Computed values

compound, space group, system, experimental value, theory, remark, result
hexagonal AlSrSi, "P-6m2, #187", -, -, r²SCAN, -, N(E) within ~0.2 eV of EF 0.386 states/eV per atom; ⟨vF⟩ 6.010 10⁵ m/s; direction-averaged Drude plasma frequency 3.997 eV; in-plane Drude plasma frequency 4.322 eV; unscreened plasma frequency along c 3.248 eV; direction-averaged ρλ 19.77 10⁻¹⁶ Ω m²
GaAlP2, R3m, -, -, LDA, -, average electron effective mass 0.33 m₀
fluorite-type PtGa2, Fm-3m, -, volume = 17.21 Å³/atom (diffraction), GGA-PBEsol, -, volume 17 A^3/atom
hexagonal Ga2AgTi, "P-6m2, #187", -, -, LDA, -, formation energy per atom -0.3 eV/atom
trigonal TiSiC2, "P3m1, #156", -, -, WC, -, volume 12 A^3/atom
hexagonal IrRu3, "P-6m2, #187", -, -, PET-OMat-S (machine-learned potential), -, volume 14 A^3/atom
trigonal RhRu, "P-3m1, #164", -, -, PET-OMAD-S (machine-learned potential), -, B0 309 GPa
niccolite (nickel arsenide), -, -, volume = 14.07 Å³/atom (diffraction), optB88-vdW, -, volume 15 A^3/atom
beta-mercury sulfide, -, -, "C11 = 81.3 GPa (cubic), C12 = 62.2 GPa (cubic), C44 = 26.4 GPa (cubic)", GGA-PBEsol, -, Voigt–Reuss–Hill shear modulus 15.98 GPa; Hill-averaged Young's modulus 44.04 GPa; c11 71.53 GPa; c12 54.64 GPa; c44 24.45 GPa; Poisson's ratio from the Hill-averaged bulk and shear moduli 0.378
hexagonal Mo2SbP, "P-6m2, #187", constrained to the Mo2AsP lattice, -, r²SCAN, -, e-ph resistivity at room temperature (I ∥ ab) 17.96 micro-ohm cm; phonon-limited electrical resistivity ρc at room temperature 10.47 micro-ohm cm; electron-phonon interaction constant lambda 0.327; electron mean free path (EMFP) at room temperature 7.674 nm
rhombohedral NiRu, "R-3m, #166", -, -, MACE-MPA-0 (machine-learned potential), without LO-TO splitting, highest Γ-point phonon frequency 174 cm-1
rhombohedral RbO3Cl, "R3m, #160", -, volume = 17.51 Å³/atom (diffraction), PBE+D3(BJ), -, volume 18 A^3/atom